DFT results

Compound & Symmetry & Case & Method & Remark & Result & measured \\
\hline
NiAuTe & No. 8 & - & r²SCAN+rVV10 & - & net magnetic moment μ 0.00 Bohr magnetons per atom & - \\
Al(NO3)2F & Fdd2 & - & r²SCAN+rVV10 & - & ρ 2.45 g/cm3; energy relative to the most stable decomposition products 0 meV per atom; atomization energy per atom 4.36 eV atom⁻¹ & - \\
Na$_2$MgPb(100) surface & No. 63 & - & r²SCAN & - & specific surface energy 0.29 J m-2 & - \\
Mg$_7$VO$_8$ & No. 166 & - & r²SCAN+U & - & ρ 3.86 g/cm3; energy relative to the most stable decomposition products 1 meV per atom & - \\
ZnAlSbSe & Pca21 & - & r²SCAN+rVV10 & - & bulk elastic modulus 59 GPa & - \\
K$_2$CuMn$_2$(SH)S$_3$ & No. 26 & - & r²SCAN & - & net magnetic moment μ 0.00 Bohr magnetons per atom & - \\
Al$_4$SiO$_8$ & No. 14 & - & HSE & - & Young's modulus calculated with HSE06 420 GPa; modulus of rigidity from HSE06 170 GPa; bulk modulus B 263 GPa & Al4SiO8 (mullite, Pbam): bulk modulus 166.5 GPa (single crystal, 298 K, derived from single-crystal elastic constants, resonant ultrasound spectroscopy) \\
La$_2$YTi$_2$N$_6$ & No. 139 & - & r²SCAN & - & calculated E$_{gap}$ 0.00 eV & - \\
AlNb$_2$O$_6$ & No. 136 & - & GGA-PBEsol & - & calculated E$_{gap}$ 0.26 eV & - \\
monoclinic Y$_2$O$_3$ & No. 12 & start: r²SCAN & GW (G0W0@r²SCAN) & - & calculated E$_{gap}$ 6.26 eV & Y2O3 (bixbyite, Ia-3): band gap 5.5 eV \\
BeCo$_2$O$_4$ & No. 227 & - & r²SCAN & - & net magnetic moment μ 0.00 Bohr magnetons per atom & - \\
Ga2O3 & I212121 & - & r²SCAN+U & - & formation enthalpy -2.14 eV atom⁻¹ & Ga2O3 (β, monoclinic, C2/m): formation enthalpy -1089.1 kJ/mol, or -2.2576 eV/atom \\
Li$_6$Mn$_2$ON$_2$S & No. 160 & - & r²SCAN & - & ρ 2.92 g/cm3; energy relative to the most stable decomposition products 112 meV per atom; atomization energy per atom 3.67 eV atom⁻¹ & - \\
SrRu$_2$O$_4$ & No. 65 & - & r²SCAN & - & calculated minimum direct band gap 0.81 eV & - \\
Ba$_2$Zn$_5$Mn$_2$As$_2$Te$_4$Se$_2$ & No. 115 & - & r²SCAN+rVV10 & - & V/N 26.2 Å^3/atom & - \\
YZr$_2$Te$_3$ & No. 38 & - & r²SCAN+rVV10 & the magnetic order is undecided & net magnetic moment μ 0.13 Bohr magnetons per atom & - \\
Y$_2$GeTe$_4$ & No. 74 & - & r²SCAN+rVV10 & - & net magnetic moment μ 0.00 Bohr magnetons per atom & - \\
InNbO$_4$ & No. 30 & - & r²SCAN & - & net magnetic moment μ 0.00 Bohr magnetons per atom & - \\
Li20Ni6N9 & P-62m & double counting: fixed, bands: r2scan, kelvin: 600 & r²SCAN+DMFT at 600 K with a fixed double counting & - & magnetic-ion character at the poorer band edge in DMFT, set to 0 if gapless or if a wide band determines the gap 0.00 % & - \\
BaSrHfTiO$_6$ & No. 216 & - & r²SCAN & - & formation enthalpy -3.54 eV atom⁻¹ & - \\
Sc$_3$AlCrN$_5$ & No. 156 & - & r²SCAN & - & V/N 10.8 Å^3/atom & - \\
Al$_4$Si$_3$ & No. 115 & - & r²SCAN & - & V/N 18.8 Å^3/atom & - \\
Y₂ZrGeSe₆ & Fdd2, no. 43 & - & HSE06+D3 & - & calculated E$_{gap}$ 1.35 eV & - \\
CuSnCl$_3$ & No. 161 & - & r²SCAN & - & ρ 3.60 g/cm3; energy relative to the most stable decomposition products 52 meV per atom; atomization energy per atom 3.07 eV atom⁻¹ & - \\
LiTlS2 & P-3m1 & - & HSE & - & calculated E$_{gap}$ 1.53 eV & - \\
HfZr3Pd & I4mm & - & r²SCAN & - & modulus of rigidity 43 GPa; Young's modulus (Y) 114 GPa & - \\
RhMo2Te4 & P-1 & - & HSE06+D3 & - & calculated E$_{gap}$ 0.00 eV & - \\
Bi$_2$O$_3$ & No. 14 & - & r²SCAN & - & calculated E$_{gap}$ 2.76 eV & band gap 2.8 eV (approximate) \\
Pt$_2$CoGa & No. 139 & - & r²SCAN & - & modulus of rigidity 81 GPa; Young's modulus (Y) 216 GPa & - \\
AgBi$_2$GaO$_5$ & No. 14 & - & r²SCAN+rVV10 & - & ρ 8.36 g/cm3; energy relative to the most stable decomposition products 87 meV per atom; atomization energy per atom 4.15 eV atom⁻¹ & - \\
NaAlH$_4$ & No. 74 & - & r²SCAN & - & formation enthalpy -0.19 eV atom⁻¹ & NaAlH4 (I41/a): formation enthalpy -0.1952 eV/atom \\
BeIn2O4 & I4/mmm & no spin & r²SCAN & - & V/N 9.7 Å^3/atom & - \\